Simulation summary

Within LDA, scheelite-type barium molybdate (remark: doubtful) is found to have a hole effective mass m_h* harmonically averaged over directions of 2.843 mₑ. CuAl3 (I4/mmm) was studied in PBEsol, where its density equals 4.064 g/cm³, its average nearest-neighbor distance equals 2.749 Å, its lattice parameter a equals 3.888 Å, its lattice constant c equals 7.810 Å and its mean bond length between the Cu site and its 12 nearest neighbours equals 2.753 Å. Within r2SCAN, AlB2-type yttrium diboride ((0001) plane strained biaxially by -3.6%) is found to have an e-ph resistivity at 300 K (I ∥ ab) of 11.70 μΩ cm, a phonon-limited resistivity along the c axis at 300 K of 15.30 μΩ cm, an EPC constant λ of 0.446 and a conduction-electron mean free path at 300 K of 9.929 nm. As measured, unstrained YB2 (P6/mmm) has a resistivity of 39 μΩ cm (single crystal, in the basal plane, 293 K) and a resistivity of 39 μΩ cm (300 K). Within r2SCAN, half-Heusler TiCoAs is found to have an average volume per atom of 14.4 A^3/atom. Within PBEsol, TaTiNbN3 (I4mm) is found to have an electronic density of states near the Fermi level (within about 0.2 eV) of 0.428 states/eV per atom, a G_H of 172.6 GPa, an E_Hill of 440.9 GPa, a stiffness matrix element C11 of 551.3 GPa, a stiffness matrix element C12 of 310.8 GPa and a stiffness matrix element C13 of 124.8 GPa. Within r2SCAN, Hf2TiC3 (P-3m1) is found to have a softest optical mode frequency at q = 0 (negative if unstable) of 120.4 cm^-1, an e-ph resistivity at 300 K (I ∥ ab) of 14.62 μΩ cm, a phonon-limited resistivity along the c axis at 300 K of 13.50 μΩ cm, an EPC constant λ of 0.211 and a conduction-electron mean free path at 300 K of 20.82 nm. Within r2SCAN, LuScInN3 (I4mm) (remark: doubtful: it includes the strain energy of another functional's geometry) is found to have a formation energy of -1.38 eV atom⁻¹. Mo2TaC2N (P-3m1) was studied in PBE, where its average volume per atom equals 10.7 A^3/atom.